First-principles data

With CHGNet 0.3.0 (machine-learned potential), we obtain for Y2CrAlO6 (P4/mmm) (remark: not the ground state) a lowest optical phonon at the zone centre (negative if imaginary) of -296.0 cm⁻¹. Calculations on C2N2S (No. 61) (+1% biaxial strain in the (100) plane) with PET-OMat-S+D3(BJ) (machine-learned potential) yield a volume of 17.3 Å³ per atom. Experimentally, unstrained C2N2S (Pbca) has a volume of 18.88 Å³/atom (diffraction). Calculations on GaAl3BP5 (R3m) (+1% biaxial strain in the (10-10) plane) with r²SCAN yield a volume of 19.0 Å³ per atom. With r²SCAN, we obtain for Sr5N2Se2 (No. 12) a volume of 26.6 Å³ per atom. Calculations on C6H6N2OSe2 (P21) with HSE06+D3(BJ) yield a theoretical smallest direct gap of 1.988 eV. With HSE06+D3(BJ), we obtain for C6H4Br2O2Se (No. 7) (at 2 GPa) a volume of 12.2 Å³ per atom. Measurements on C6H4Br2O2Se (Pc) at ambient pressure find a volume of 13.96 Å³/atom (120 K, diffraction). Calculations on MnPdSb4 (No. 10) (spins up-down-up-down) with GGA-PBEsol yield a volume of 21.4 Å³ per atom. Calculations on HfZr2MoTe8 (No. 12) with LDA yield a density of states within about 0.4 eV of the Fermi level of 0.571 states/eV per atom. Calculations on SrPbNb4O12 (No. 10) with GGA-PBEsol yield an electron effective mass of 0.79 electron masses. Calculations on barium cuprate (BaCuO2) (No. 129) with BEEF-vdW yield a density of states within about 0.2 eV of the Fermi level of 0.600 states/eV per atom, a spin polarisation near the Fermi level of -23.18 % and a largest spin moment on one atom of 0.212 μB. Calculations on diarsenic trisulfide (As2S3) (No. 62) (on the lattice of As2Se3) with r2SCAN+rVV10 yield an electron effective mass of 0.36 electron masses. With r²SCAN, we obtain for Cs3TcO4 (No. 121) an electron effective mass of 1.23 electron masses. With GGA-PBEsol, we obtain for V4TaIr5 (No. 123) a volume of 13.9 Å³ per atom. With HSE, we obtain for Pd3S (No. 63) (-1% biaxial strain in the (010) plane) a theoretical band gap of 0.00 eV. Calculations on Pb4Sn2S3Se3 (No. 8) with optB88-vdW yield a theoretical smallest direct gap of 0.438 eV. With r²SCAN, we obtain for Zr2MnCu (No. 71) a density of states within about 0.4 eV of the Fermi level of 0.778 states/eV per atom and an energy relative to the P4/mmm order with 33% unlike pairs of 27.02 meV/atom.